[HISS] ordered In0.25Ga0.75P0.75As0.25 (P3m1, #156): atomic volume = 21.9 Å³/atom
[HSE06] La2RhSe (P4/mmm): atomic volume = 27.2 Å³/atom
[rev-vdW-DF2] NbAs2 (niobium diarsenide) (C2/m, #12), (100) in-plane biaxial strain of +3%: atomic volume = 19.4 Å³/atom [experiment: unstrained NbAs2 (C2/m): volume = 18.01 Å³/atom (295 K, diffraction)]
[r2SCAN-L] TiPtGe (P-62m): atomic volume = 15.9 Å³/atom
[r2SCAN] Ba4SnSiS8 (Pm): atomic volume = 28.8 Å³/atom
[r2SCAN] BeInAlTe3Se (P1, #1): atomic volume = 29.4 Å³/atom
[PBEsol] NiAuBi2 (P-3m1, #164): atomic volume = 21.9 Å³/atom
[MS0] La2GeTiO6 (R-3, #148): atomic volume = 13.5 Å³/atom